DFT results

1. In2CO (R3m), N substituting for O, 1 in 7: r²SCAN average DOS within approximately ±0.4 eV of the Fermi level 0.161 states/eV per atom
2. lautite (CuAsS), (010) facet, 5.7 Å film: GGA-PBE theoretical band gap 0.94 eV
3. YSc (P-6m2), (11-20) surface, 6.9 Å film: DFT-LDA vacuum work function 3.12 eV
4. Mg$_3$Zn$_5$S$_8$ (No. 6), neutral vacant Zn site (site 5 of 5), 32-atom cell: r²SCAN average outward breathing displacement of the defect's nearest neighbours 0.097 angstrom, maximum host-atom displacement 0.204 angstrom
5. K$_2$Au$_8$Sn$_3$Ge (No. 42): GGA-PBE ΔH$_f$ -0.22 eV atom⁻¹
6. tetragonal zirconium trialuminide, Zn dopant on an Al site (site 2 of 3), 16.7% Zn: rSCAN average DOS within approximately ±0.4 eV of the Fermi level 0.284 states/eV per atom
7. MgZnO$_2$ (No. 65), neutral vacant O site (site 2 of 2), 32-atom cell, from the pure elements: r²SCAN (remark: doubtful: it includes the strain energy of another functional's geometry) formation energy E$_f$ 5.23 eV
8. WS$_3$ (tungsten trisulphide) (No. 130), sheet, 2 layers: rev-vdW-DF2 theoretical smallest valence-to-conduction band gap at the same k-point 1.005 eV
9. CrAu$_4$ (No. 87), (110) facet, 13.8 Å film: GGA-PBE mean nearest-neighbour distance 2.825 angstrom, slab thickness d between the centres of the outermost atoms 12.59 angstrom, minimum nearest-neighbour distance 2.765 angstrom
10. PdNiGaAs (No. 31): MACE-MPA-0 (machine-learned potential) ΔH$_f$ -0.39 eV atom⁻¹
11. Cd3ZnSe4 (Cm), (010) surface, 10.5 Å film: GGA-PBEsol conduction band minimum below the vacuum level 4.29 eV
12. Pb$_2$HfTiO$_6$ (No. 160): GGA-PBEsol theoretical band gap 2.57 eV
13. NbZrCN (No. 123), (110) facet, 6.7 Å film: GGA-PBEsol mean nearest-neighbour distance 2.183 angstrom, slab thickness d between the centres of the outermost atoms 4.619 angstrom, minimum nearest-neighbour distance 2.074 angstrom
14. NiAs-type CrTe (P63/mmc), (11-20) surface, 10.1 Å film: DFT-LDA total magnetic moment per atom 1.66 μ_B/atom
15. BaHfZn2 (P4/mmm): PET-MAD-S 1.6 (machine-learned potential) Voigt–Reuss–Hill shear modulus 25.01 GPa, Hill-averaged Young's modulus 65.23 GPa, elastic constant C$_{11}$ 75.29 GPa, elastic constant C$_{12}$ 49.39 GPa, elastic constant C$_{13}$ 40.29 GPa, elastic constant C$_{33}$ 89.63 GPa
16. CaMnSi (No. 129): SevenNet-0 (machine-learned potential) average volume per atom 19.5 Å^3/atom; vs lab value: volume 20.81 Å³/atom (diffraction)